Computed values

Task: estimate the PET-OMat-S (machine-learned potential) result for hexagonal Mn₄AuC₂As [P-6m2].
Answer: modulus of rigidity (Hill average) 56.23 GPa, Hill-averaged Young's modulus 152.5 GPa, elastic tensor component C11 267.6 GPa, elastic tensor component C12 144.2 GPa, elastic tensor component C13 137.7 GPa and elastic tensor component C33 222.2 GPa

Experiment gives C22H14 (P-1) a volume of 9.52 Å³/atom (293 K, diffraction).
Task: estimate the vdW-DF-C09 result for triclinic C₂₂H₁₄ [P-1] (remark: doubtful: it relaxed to a cell whose proportions differ from the given one's by over 8%).
Answer: mean atomic volume 8.6 A^3/atom

Q: What does MACE-MPA-0 (machine-learned potential) give for monoclinic Ag₃Cd₂SbO₆ [C2/m] (keeping the Ag₃Cd₂BiO₆ lattice)?
A: The modulus of rigidity (Hill average) is 26.09 GPa, the Hill-averaged Young's modulus is 70.16 GPa, the Poisson's ratio (Voigt–Reuss–Hill average) is 0.345, the longitudinal wave speed c_L in a polycrystal is 4.158 km s⁻¹, the shear sound speed (polycrystalline) is 2.024 km s⁻¹ and the θ_D^el is 265.1 K.

Task: estimate the PET-OMat-S (machine-learned potential) result for rhombohedral Y₃Ga₂Al₂N₇ [R3m].
Answer: lowest zone-centre optic mode frequency (negative when imaginary) -163.5 cm⁻¹

Task: estimate the OFR2 result for Ba2Ag2S2Se [C2/m].
Answer: harmonic average of the effective mass of holes over crystal directions 0.789 m_e

Task: estimate the PBEsol result for monoclinic HfZr₂VN₄ [Cm] (-1.5% [100] uniaxial strain).
Answer: electronic density of states near the Fermi level (within about 0.4 eV) 0.402 states/eV per atom, largest atomic spin magnetic moment 0.919 μB, energy difference ΔE with respect to the unstrained lattice 3.047 meV atom⁻¹ and uniaxial stress (tension positive) -5.664 GPa

Task: estimate the SCAN+rVV10 result for hexagonal Hf₆Bi₂P [P-62m].
Answer: ΔH_f -0.52 eV atom⁻¹

Q: What does WC give for tetragonal Rb₄KNaLi₂Te₄ [I-42m]?
A: The calculated E_gap is 2.09 eV.